When V3Se (I-42m) (+1.5% uniaxial strain along [001]) is calculated with PBEsol, the cell volume per atom is 13.4 Å³ per atom.

Experiment gives CdTe (F-43m) a shear modulus of 14.2 GPa, a Young's modulus of 37 GPa (zincblende), a C11 of 53.3 GPa (cubic, single crystal, 300 K, ultrasonic or resonance frequency), a C12 of 37.4 GPa (single crystal, 300 K), a C44 of 20.2 GPa (300 K) and a Poisson's ratio of 0.41 (zincblende). We ran Stillinger-Weber (force field) on CdTe and found that its G_Hill is 19.92 GPa, its Young's modulus (Voigt–Reuss–Hill average) is 51.72 GPa, its elastic stiffness coefficient c11 is 63.38 GPa, its elastic stiffness coefficient c12 is 32.25 GPa, its elastic stiffness coefficient c44 is 23.50 GPa and its Hill-averaged Poisson ratio is 0.298.

We ran LDA on SnAlMn (P4/nmm, no. 129) (udud magnetic order) and found that its net magnetization is 0.00 Bohr magnetons per atom.

When h-WO3 (P6/mmm, no. 191) (applied [1-100]–[0001] shear of +3.38%) is calculated with r²SCAN, the E(ε) − E(0) is 3.410 meV/atom and the shear stress is 2.152 GPa.